Calculated properties

r²SCAN predicts that a (110)-oriented surface of SiSe2 (silicon diselenide) (I-42d) has a specific surface energy of 0.5 J m⁻². r²SCAN predicts that Al30GeMnO48 (P1) (remark: the magnetic order is undecided) has a maximum local moment m_max of 4.02 μB, a net magnetization of 0.09 T and an energy of the lowest non-ferromagnetic order relative to the ferromagnetic state of 0.0 meV per magnetic atom. r²SCAN predicts that strontium nickel tungsten oxide (Sr4NiWO8) (Cmmm) has a net magnetization of 0.0 μB/atom. HSE06+D3 gives Cs8TaNbAs2S6 (P1) a computed band gap including spin-orbit coupling of 2.55 eV, a density of 4.46 g/cm3 and an energy above the lowest-energy combination of other phases of 55 meV atom⁻¹. OFR2 predicts that Fe3ZnC (Pm-3m) has a density of 7.81 g/cm3 and an electronic density of states at the Fermi level N(E_F) of 0.65 per eV per atom. optB86b-vdW gives GeTe (germanium telluride) (P-31c) a volume of 30 Å^3/atom. When GeTe (Fm-3m) is measured, the volume is 27.16 Å³/atom (diffraction). r²SCAN+rVV10 predicts that AsInO6Si (P312) has a conduction-band effective mass of 0.31 m0. r²SCAN+rVV10 predicts that cesium protactinium nitride (CsPaN2) (R-3m) has a volume of 20 Å^3/atom. r²SCAN gives a (01-13)-oriented surface of Co-Ni-Cu-Ga compound CoNi2CuGa6 (P3m1) (no spin) a specific surface energy of 1.4 J m⁻². r²SCAN+rVV10 predicts that NSTa (P2_13) has a volume of 14 Å^3/atom. r²SCAN gives a (010)-oriented surface of Cu2Se3SiTeZn (Cm) a specific surface energy of 0.5 J m⁻². r²SCAN gives CaOs6Re2Ru45Ta2 (P-6m2) a computed band gap E_g of 0.0 eV. r²SCAN predicts that a (0001)-oriented surface of molybdenum gallium carbide (Mo2Ga2C) (P6_3/mmc) (slab: large) has an E_ads(C) from r2SCAN of 1.94 eV, an E_ads(O) from r2SCAN of -0.93 eV and a r²SCAN adsorption energy difference ΔE_C* − ΔE_O* of 2.86 eV. a fit to the RPA's screening (on r²SCAN's bands) gives Cs8Pb7HgBr24 (P-1) a screening wave vector of 1.10 Å⁻¹. r²SCAN predicts that In8Mg8Ni7Rh8Ru (F-43m) has a volume of 15 Å^3/atom. PBEsol ΔSCF, scaled to measurement gives BN2O4Rb2Y3 (R-3m) an estimated E_abs (Ce³⁺, lowest 4f→5d) of 2.40 eV. r²SCANh gives PbLu15W7TcO48 (P1) a volume of 12 Å^3/atom. the study of a defect (r²SCAN, along one configuration coordinate) gives Mn_Fe in FeH6Si7 (P-43m) a RT width of the acceptor PL band of 0.42 eV and a defect electron-phonon coupling strength (Huang-Rhys S) of 5.8. r²SCAN gives the La-Pr-Ni-Ru compound LaPrNi8Ru2 (C222) a density of 8.91 g/cm3, an energy above the lowest-energy combination of other phases of 55 meV atom⁻¹ and an electronic density of states at the Fermi level N(E_F) of 0.85 per eV per atom. r²SCAN gives Y2W3O12 (P213) a net magnetization of 0.0 μB/atom. r²SCAN+U gives NiO7P2Ra (P2_1/c) a ΔE_f of -2.6 eV per atom. HSE gives B3CaInO7 (Cmme) a ΔE_f of -2.5 eV per atom. r²SCAN gives nickel aluminum chromium telluride (NiAlCr4Te8) (F-43m) a volume of 26 Å^3/atom. r²SCAN predicts that TiCoSb (titanium cobalt antimonide) (Pnma) has a volume of 16 Å^3/atom.